indium(II) selenide (InSe) (P63/mmc, #194), from an initial WZ structure
functional: LDA
mean density of states in a window of roughly ±0.2 eV centred on E_F: 0.509 states/eV per atom
mean carrier speed at the Fermi energy: 6.044 10⁵ m/s

PdCo (R-3m, #166)
functional: PBEsol
mean density of states in a window of roughly ±0.2 eV centred on E_F: 1.167 states/eV per atom
mean carrier speed at the Fermi energy: 3.382 10⁵ m/s
spin polarization P close to the Fermi level: -75.19 %
largest local spin magnetic moment μ_spin: 2.020 Bohr magnetons
expt.: PdCo (phase not stated): ordered moment 2 μB (for Co, neutron diffraction)

V4CN3 (P3m1, #156)
functional: r²SCAN
mean density of states in a window of roughly ±0.2 eV centred on E_F: 0.685 states/eV per atom

CuNi6Co (P4/mmm, #123), -0.8% strain applied along the [001] axis
functional: PBE
mean density of states in a window of roughly ±0.2 eV centred on E_F: 1.150 states/eV per atom
spin polarization P close to the Fermi level: -70.70 %
largest local spin magnetic moment μ_spin: 1.769 Bohr magnetons

MoTaS3Se (P3m1), on the lattice of MoReS3Se
functional: PBE+D3(BJ)
mean density of states in a window of roughly ±0.2 eV centred on E_F: 0.407 states/eV per atom

ordered CdS0.75Se0.25 (C2/m, #12), (001) in-plane biaxial strain of -1.5%
functional: PBE
mean density of states in a window of roughly ±0.2 eV centred on E_F: 0.061 states/eV per atom
strain energy per atom: 4.173 meV atom⁻¹
average of the two in-plane principal stresses (tension taken as positive): -1.900 GPa

WC-type niobium mononitride, (0001) in-plane biaxial strain of +3%
functional: LAK
mean density of states in a window of roughly ±0.2 eV centred on E_F: 0.081 states/eV per atom

VTaSe5 (I4mm, #107)
functional: TPSS
mean density of states in a window of roughly ±0.2 eV centred on E_F: 0.513 states/eV per atom
spin polarization P close to the Fermi level: 47.38 %
largest local spin magnetic moment μ_spin: 1.062 Bohr magnetons

LaPb3 (Pm-3m)
functional: PBEsol
remark: doubtful: the k-mesh, or the interpolation on it, may be too coarse
mean density of states in a window of roughly ±0.2 eV centred on E_F: 0.613 states/eV per atom
mean carrier speed at the Fermi energy: 5.396 10⁵ m/s

WSb2 (Pnnm, #58)
functional: TPSS
mean density of states in a window of roughly ±0.2 eV centred on E_F: 0.770 states/eV per atom

PbHfGe2 (P-4m2, #115)
functional: rSCAN
remark: doubtful
mean density of states in a window of roughly ±0.2 eV centred on E_F: 0.160 states/eV per atom

VTiHf2N4 (Cmmm, #65)
functional: SCAN
remark: doubtful
mean density of states in a window of roughly ±0.2 eV centred on E_F: 0.264 states/eV per atom
spin polarization P close to the Fermi level: -52.57 %
largest local spin magnetic moment μ_spin: 2.100 Bohr magnetons

PbRuBa2O6 (P4/mmm, #123), +2.4% strain applied along the [100] axis
functional: PBEsol
remark: doubtful
mean density of states in a window of roughly ±0.2 eV centred on E_F: 0.177 states/eV per atom
spin polarization P close to the Fermi level: -24.22 %

osbornite (titanium mononitride)
functional: TPSS
mean density of states in a window of roughly ±0.2 eV centred on E_F: 0.396 states/eV per atom
mean carrier speed at the Fermi energy: 7.482 10⁵ m/s

Co6FeMn (P4/mmm, #123)
functional: PBEsol
mean density of states in a window of roughly ±0.2 eV centred on E_F: 1.523 states/eV per atom
spin polarization P close to the Fermi level: -17.80 %
largest local spin magnetic moment μ_spin: 2.565 Bohr magnetons

body-centered tetragonal elemental gallium
functional: WC+SOC
mean density of states in a window of roughly ±0.2 eV centred on E_F: 0.371 states/eV per atom
mean carrier speed at the Fermi energy: 16.42 10⁵ m/s

Nb4As2O (P-6m2)
functional: WC
mean density of states in a window of roughly ±0.2 eV centred on E_F: 0.346 states/eV per atom

PbSiCSn (R3m, #160), using the GeSiCSn cell parameters
functional: r²SCAN
mean density of states in a window of roughly ±0.2 eV centred on E_F: 0.300 states/eV per atom
mean carrier speed at the Fermi energy: 9.667 10⁵ m/s

Mo2WHfN4 (P2/m, #10), under +4.5% shear between [010] and [100]
functional: LAK
mean density of states in a window of roughly ±0.2 eV centred on E_F: 0.430 states/eV per atom

Ti (Fm-3m), +3% biaxial strain in the (110) plane
functional: PBE
mean density of states in a window of roughly ±0.2 eV centred on E_F: 1.797 states/eV per atom
mean carrier speed at the Fermi energy: 3.197 10⁵ m/s
strain energy per atom: 14.53 meV atom⁻¹
average of the two in-plane principal stresses (tension taken as positive): 5.133 GPa

Sn2CuAu (Pmma, #51)
functional: PBE+rVV10L
mean density of states in a window of roughly ±0.2 eV centred on E_F: 0.364 states/eV per atom

AuLiSb (P4/nmm, #129), ε_biax = -3% in the (100) plane, all other strains zero
functional: PBEsol
mean density of states in a window of roughly ±0.2 eV centred on E_F: 0.454 states/eV per atom
strain energy per atom: 13.64 meV atom⁻¹
average of the two in-plane principal stresses (tension taken as positive): -3.426 GPa

CuW3Ti2 (C2, #5), under 3 GPa pressure
functional: PBEsol
mean density of states in a window of roughly ±0.2 eV centred on E_F: 1.034 states/eV per atom

Al5AgMoW (P4/mmm, #123)
functional: LAK
mean density of states in a window of roughly ±0.2 eV centred on E_F: 0.114 states/eV per atom

Cu4NiCo3 (C2, #5)
functional: PW91
mean density of states in a window of roughly ±0.2 eV centred on E_F: 1.015 states/eV per atom
spin polarization P close to the Fermi level: -68.79 %
largest local spin magnetic moment μ_spin: 1.595 Bohr magnetons

SnCdS2 (P4mm), at 1.5 GPa
functional: rSCAN
remark: doubtful
mean density of states in a window of roughly ±0.2 eV centred on E_F: 0.122 states/eV per atom

WTaTe4, two-dimensional crystal
functional: PBE
mean density of states in a window of roughly ±0.2 eV centred on E_F: 0.657 states/eV per atom

AuFe (R-3m), on the lattice of NiFe
functional: LDA
mean density of states in a window of roughly ±0.2 eV centred on E_F: 0.853 states/eV per atom
mean carrier speed at the Fermi energy: 4.047 10⁵ m/s
spin polarization P close to the Fermi level: -18.94 %
largest local spin magnetic moment μ_spin: 1.903 Bohr magnetons
expt.: AuFe (P4/mmm): ordered moment 2.5 μB (film, for Fe)

CuAl (P21/m, #11), ε_biax = +2% in the (010) plane, all other strains zero
functional: PBEsol
mean density of states in a window of roughly ±0.2 eV centred on E_F: 0.225 states/eV per atom
average of the two in-plane principal stresses (tension taken as positive): 4.700 GPa

ferrous selenide (FeSe) (P4/nmm, #129), (001) in-plane biaxial strain of -1.5%
functional: rev-vdW-DF2
remark: doubtful
mean density of states in a window of roughly ±0.2 eV centred on E_F: 0.784 states/eV per atom
mean carrier speed at the Fermi energy: 2.450 10⁵ m/s
strain energy per atom: 4.167 meV atom⁻¹
average of the two in-plane principal stresses (tension taken as positive): -2.362 GPa

NiRu2VSi4 (Pm, #6), using the HfRu2NiSi4 cell parameters
functional: r²SCAN
remark: doubtful: the average over energy may be far from the value at the Fermi level itself, and can even change the other way
mean density of states in a window of roughly ±0.2 eV centred on E_F: 0.507 states/eV per atom

CoAg (R-3m, #166)
functional: PBEsol
mean density of states in a window of roughly ±0.2 eV centred on E_F: 1.099 states/eV per atom
mean carrier speed at the Fermi energy: 3.314 10⁵ m/s
spin polarization P close to the Fermi level: -73.04 %
largest local spin magnetic moment μ_spin: 1.839 Bohr magnetons